orthorhombic Hg2Zn3S2Te3 (space group Imm2) was studied in DFT (PBEsol), where its formation enthalpy equals -0.35 eV atom⁻¹.

cubic ZrAu2Ga (space group Fm-3m) was studied in HSE06 hybrid DFT (remark: doubtful: it includes the strain energy of another functional's geometry), where its formation enthalpy equals -0.48 eV atom⁻¹.

Within r2SCAN meta-GGA, rhombohedral La2PtAl6Si4 (space group R-3m) is found to have a formation enthalpy of -0.61 eV atom⁻¹.

A sheet of MnGeSe4 (space group P2/m) (1 layer) was studied in r2SCAN meta-GGA (remark: doubtful: it includes the strain energy of another functional's geometry), where its formation enthalpy equals -0.40 eV atom⁻¹.

Within r2SCAN meta-GGA, monoclinic TaNbMo2As8 (space group Pm) is found to have a formation enthalpy of -0.42 eV atom⁻¹.

Within SevenNet-l3i5 (machine-learned potential), tetragonal Co4NiSi10 (space group I4/mmm) is found to have a formation enthalpy of -0.48 eV atom⁻¹.

tetragonal K2Na2OBr2 (space group I4/mmm) was studied in DFT-LDA, where its formation enthalpy equals -1.62 eV atom⁻¹.

Within HSE06 hybrid DFT, tetragonal NbTa8 (space group I4/mmm) is found to have a formation enthalpy of 0.00 eV atom⁻¹.

monoclinic Sr2SnS3 (space group C2/c) was studied in BLYP (remark: doubtful: it includes the strain energy of another functional's geometry), where its formation enthalpy equals -1.82 eV atom⁻¹.

Within DFT (PBEsol), monoclinic Pd2In (space group C2/m) is found to have a formation enthalpy of -0.53 eV atom⁻¹. Experimentally, Pd2In (Pnma) has a formation enthalpy of -181.2 kJ/mol (powder, 320 K, liquid-tin solution calorimetry).

Within vdW-DF2, a nanosheet of rhombohedral Li2HfCl6 (space group R-3) (1 monolayer) (remark: doubtful: it includes the strain energy of another functional's geometry) is found to have a formation enthalpy of -2.09 eV atom⁻¹.

Within BEEF-vdW, LaAuZn2 (space group Cmcm) (remark: doubtful: it includes the strain energy of another functional's geometry) is found to have a formation enthalpy of -0.52 eV atom⁻¹.

tetragonal Zr2TaSi2 (space group P4/mbm) was studied in vdW-DF-C09 (remark: doubtful: it includes the strain energy of another functional's geometry), where its formation enthalpy equals -0.89 eV atom⁻¹.

Within DFT-LDA, Cu2SbPS6 (space group Cm) is found to have a formation enthalpy of -0.25 eV atom⁻¹.

orthorhombic Cu4MnHgGe2Te8 (space group Amm2) was studied in r2SCAN meta-GGA, where its formation enthalpy equals -0.19 eV atom⁻¹.

Within DFT-LDA, monoclinic LaCO (space group C2/m) (remark: doubtful: it includes the strain energy of another functional's geometry) is found to have a formation enthalpy of -2.04 eV atom⁻¹. Experimentally, it has a formation enthalpy of -1339 kJ/mol for La2O2C2 (CO equilibrium pressure over La2O3 + C).

Within DFT-LDA, orthorhombic K2PtIBr3 (space group Amm2) (remark: doubtful: it includes the strain energy of another functional's geometry) is found to have a formation enthalpy of -1.31 eV atom⁻¹.

Within HSE06 hybrid DFT, monoclinic Sn5Si3C4Ge4 (space group Cm) (remark: doubtful: it includes the strain energy of another functional's geometry) is found to have a formation enthalpy of 0.41 eV atom⁻¹.

Zr3TiN4 (space group I4/mmm) was studied in MACE-MPA-0 (machine-learned potential), where its formation enthalpy equals -1.70 eV atom⁻¹.

Within DFT (PBEsol), monoclinic La4FeNiO8 (space group C2/m) is found to have a formation enthalpy of -2.74 eV atom⁻¹.

hexagonal RhZn2Ga (space group P63/mmc) was studied in DFT-LDA (remark: doubtful: it includes the strain energy of another functional's geometry), where its formation enthalpy equals -0.33 eV atom⁻¹.

Within PBEsol+D3, rhombohedral Sb2S2Te (space group R-3m) (remark: doubtful: it relaxed to a cell whose proportions differ from the given one's by over 8%) is found to have a formation enthalpy of -0.24 eV atom⁻¹.

Within DFT (PBEsol), monoclinic Cd3ZnSe3Te (space group Cm) is found to have a formation enthalpy of -0.52 eV atom⁻¹.

hexagonal Pd2Sn3 (space group P63/mmc) was studied in r²SCAN+SOC, where its formation enthalpy equals -0.40 eV atom⁻¹.